formula, symmetry, case, functional, remark, result, experimental value
BAl2N3, "P3m1, no. 156", -, GW (G0W0 from PBE), -, calculated band gap 4.5 eV, -
defect chalcopyrite zinc aluminum selenide, -, -1% uniaxial strain along [001], r2SCAN, -, volume 24 Å³ per atom, unstrained ZnAl2Se4 (I-4): volume 23.58 Å³/atom (diffraction)
ZrMoPBr, "Pmm2, no. 25", -, LDA, -, calculated band gap 0.0 eV, -
NbAs (niobium arsenide), "I41md, no. 109", -, PBE, -, density 7.858 g/cm³; mean distance to the nearest neighbour 2.633 Å; lattice constant a 3.471 Å; lattice constant c 11.78 Å; mean distance from the As site to its 6 nearest neighbours 2.635 Å, "density 7.93 g/cm³ (tetragonal), a = 3.452, c = 11.68 Å (NbAs type)"
chalcopyrite lithium indium telluride, -, -, LAK, -, calculated smallest direct gap 2.065 eV, band gap 1.46 eV (chalcopyrite)
NbHfO4, "Cmmm, no. 65", at 8 GPa, MACE-MPA-0 (machine-learned potential), -, volume 12 Å³ per atom, -
cubic lithium bismuthide, "Fm-3m, no. 225", -, PW91, -, volume 19 Å³ per atom, -
Au2CdGeSe4, "I-42m, no. 121", -, SevenNet-l3i5+D3(BJ) (machine-learned potential), without LO-TO splitting, highest zone-center phonon frequency 216 cm⁻¹, -
YBi2O4Cl, "P4/mmm, no. 123", "+2.25% uniaxial strain along [001], other dimensions held", HSE06@PBE, -, calculated band gap 2.5 eV, "unstrained YBi2O4Cl (P4/mmm): band gap 2.5 eV (powder, diffuse reflectance)"
Sc4Al3N7, "R-3m, no. 166", -, PBEsol, -, calculated smallest direct gap 1.577 eV, -
Mg3CdO4, "Pm-3m, no. 221", -1.5% biaxial strain in the (111) plane, AM05, -, "energy relative to the unstrained cell 5.157 meV/atom; mean in-plane stress, positive in tension -5.025 GPa", -
Na2SnCSiO7, "P21/m, no. 11", -, SevenNet-0 (machine-learned potential), -, formation energy -2.0 eV per atom, -
epsilon-Cu3Sn, "Pmmn, no. 59", "-3% uniaxial strain along [001], other dimensions held", PBE+D3(BJ), -, density of states within about 0.2 eV of the Fermi level 0.255 states/eV per atom, -
BiNbC2, P63mc, at 1 GPa, r2SCAN+D3(BJ)-ATM, -, volume 19 Å³ per atom, -
Ba2TeO5, "C2/c, no. 15", -, PBEsol, -, mean distance from the Ba site to its 7 nearest neighbours 2.730 Å, -
K2NaBiF6, "P4/mmm, no. 123", at 6 GPa, PET-OMAD-S (machine-learned potential), -, volume 16 Å³ per atom, -